With HSE, we obtain for AuCu3-type Tl3Y a calculated band gap E_g of 0.00 eV. When Tl3Y (Pm-3m) is measured, the band gap is 0 eV (L1_2, a metal, no gap).

Calculations on Pb5Se7 (C2/m, No. 12) with LDA yield a N(E) within ~0.4 eV of E_F of 0.512 states/eV per atom.

With MACE-MPA-0 (machine-learned potential), we obtain for Zr4CrS4 (I4/m) a heat of formation of -1.19 eV per atom.

Calculations on ReTa3S6Se2 (Imm2, No. 44) with r²SCAN+D3(BJ) yield a volume of 19.6 Å³/atom.

With MACE-MPA-0 (machine-learned potential), we obtain for Au7Co3 (C2/m, No. 12) a wavenumber of the lowest-lying optical phonon at the Brillouin zone centre (negative if imaginary) of 45.89 cm⁻¹.

Calculations on NiSr2O3F (P4/nmm, No. 129) with PET-OMat-S (machine-learned potential) yield a Voigt–Reuss–Hill shear modulus of 45.62 GPa, an isotropic Young's modulus in the Voigt–Reuss–Hill (VRH) scheme of 117.3 GPa, an elastic constant C11 of 162.6 GPa, an elastic constant C12 of 54.68 GPa, an elastic constant C13 of 60.32 GPa and an elastic constant C33 of 144.6 GPa.

Calculations on TiHfSr2O6 (P4/mmm, No. 123) with r²SCAN yield a volume of 13.0 Å³/atom.

With GGA-PBEsol, we obtain for TaCuTe2 (P21/m) a N(E) within ~0.2 eV of E_F of 0.306 states/eV per atom.

Calculations on Zr5CdPb3 (P63/mcm) (-1% biaxial strain in the (0001) plane) with GGA-PBEsol yield a calculated band gap E_g of 0.00 eV.

With r²SCAN+D3(BJ), we obtain for zirconium molybdate (C2/m, No. 12) (uniaxial strain ε = -0.8% along [001]) a lattice parameter a of 9.777 Å, a lattice constant b of 6.026 Å, a cell parameter along the c axis of 5.402 Å, a theoretical density of 4.300 g/cm^3, an average nearest-neighbour interatomic distance of 1.790 Å and a minimum first-shell distance around O of 1.717 Å. In the lab, unstrained ZrMo2O8 (phase not stated) shows a density of 3.9 g/cm³.

Calculations on HfTaAg (P4/nmm) with PET-OMAD-S (machine-learned potential) yield a wavenumber of the lowest-lying optical phonon at the Brillouin zone centre (negative if imaginary) of 70.12 cm⁻¹.

With r²SCAN, we obtain for BaAuNiF6 (C2) (remark: doubtful: it includes the strain energy of another functional's geometry) a heat of formation of -2.42 eV per atom.

Calculations on phenanthrene (C14H10) (under an applied pressure of 1.5 GPa) with HSE06+D3(BJ) (remark: without LO-TO splitting) yield a highest-frequency Γ mode without LO–TO splitting of 3260 cm⁻¹. Measurements on C14H10 (P21) at ambient pressure find a highest zone-centre phonon of 3088 cm⁻¹ (295 K, Raman scattering).

Calculations on AuPtRh2Mg4 (R-3m, No. 166) ((0001) in-plane biaxial strain of -0.5%) with PET-OMAD-S (machine-learned potential) yield a strain-induced change in total energy of 0.611 meV atom⁻¹ and an average in-plane stress (tensile positive) of -1.300 GPa.

With r²SCAN, we obtain for SnNb2SSe5 (P3m1, No. 156) a N(E) within ~0.2 eV of E_F of 0.509 states/eV per atom.

Calculations on BaLaMnRuO6 (I-4) with mBEEF yield a total magnetic moment per atom of 0.60 μB/atom.